Mo3OS5 in Cmc21
functional: r2SCAN meta-GGA
mean atomic volume: 18.2 Å^3/atom

CaDyScO4 (calcium dysprosium scandium oxide) in Pnma
functional: r2SCAN meta-GGA
mean atomic volume: 12.5 Å^3/atom

FeAl8(AsO4)9 in C2
functional: r2SCAN+U
mean atomic volume: 13.8 Å^3/atom

intermetallic Pt5Al2 in Ibam
functional: r2SCAN meta-GGA
mean atomic volume: 15.0 Å^3/atom

Hf4AlN2 (hafnium aluminum nitride) in Cmcm
functional: r2SCAN meta-GGA
mean atomic volume: 15.1 Å^3/atom

intermetallic Pt2Ag2Hg3 in I4/mmm
functional: r2SCAN meta-GGA
mean atomic volume: 19.1 Å^3/atom

Sc2Zr7N10 (scandium zirconium nitride) in P63/mmc
functional: r2SCAN meta-GGA
mean atomic volume: 12.1 Å^3/atom

Li14MnN5 (lithium manganese nitride) in Cmcm
functional: r2SCAN meta-GGA
mean atomic volume: 11.1 Å^3/atom

Sr4GeTe2 in I-42d
functional: r2SCANh
mean atomic volume: 34.6 Å^3/atom

BeCo2Al6O12 in P-3m1
functional: r2SCAN+U
mean atomic volume: 9.1 Å^3/atom

In5Al3Te12 in P1
functional: r2SCAN+rVV10
mean atomic volume: 34.6 Å^3/atom

Cs3ScBr6 (cesium scandium bromide) in R-3c
functional: r2SCAN+rVV10
mean atomic volume: 41.3 Å^3/atom

ThMg27B56 (thorium magnesium boride) in P6/m
functional: r2SCAN meta-GGA
mean atomic volume: 9.8 Å^3/atom

LiMg2Cd2AlTe6 in C2
functional: HSE06+D3
mean atomic volume: 31.1 Å^3/atom

Y4Hf5N10 (yttrium hafnium nitride) in C2/m
functional: r2SCAN meta-GGA
mean atomic volume: 13.4 Å^3/atom

NaHf4B6Bi2 in P-3m1
functional: r2SCAN meta-GGA
mean atomic volume: 14.7 Å^3/atom

Zr2NiAlSi3Te2 in C2221
functional: r2SCAN meta-GGA
mean atomic volume: 19.3 Å^3/atom

ZnBeS2 (zinc beryllium sulfide) in Pmc21
functional: r2SCAN meta-GGA
mean atomic volume: 16.9 Å^3/atom

Zn7HfTaO4N5 in Cc
functional: r2SCAN meta-GGA
mean atomic volume: 12.5 Å^3/atom

MgHg2Cd2Se5 (magnesium mercury cadmium selenide) in I-4m2
functional: r2SCAN+rVV10
mean atomic volume: 28.1 Å^3/atom

Nb3GaSi5 (niobium gallium silicide) in C2
functional: r2SCAN meta-GGA
mean atomic volume: 14.9 Å^3/atom

TlZr4Te5 (thallium zirconium telluride) in P63/mmc
functional: r2SCAN+rVV10
mean atomic volume: 26.1 Å^3/atom

SnTa2SeS4 in P-1
functional: r2SCAN+rVV10
mean atomic volume: 21.7 Å^3/atom

SrCu2Si2 (strontium copper silicide) in I4/mmm
functional: DFT (PBEsol)
mean atomic volume: 16.8 Å^3/atom
experiment: volume = 17.64 Å³/atom (diffraction)